Calculated properties

orthorhombic Os1 Se1 Te1 (space group Pmn2_1) was studied in evGW@r2SCAN, where its computed direct band gap equals 1.043 eV.
Experimentally, unstrained Li0.5Ag0.5GaSe2 (alloy, I-42d) has a band gap of 2.2 eV. Within DD-PBE0+SOC, LiAgGa2Se4 (space group I-42m) (on the lattice of LiAgGa2S4) is found to have a computed direct band gap of 2.166 eV.
tetragonal As1 Cl5 Rb2 (space group I4mm) (with the lattice vectors of Rb2AsBr5) was studied in LDA, where its computed direct band gap equals 3.203 eV.
Within PBEsol, tetragonal Al2 Ge1 S1 (space group I-42d) ((110) in-plane biaxial strain of -1.5%) is found to have a computed direct band gap of 1.279 eV.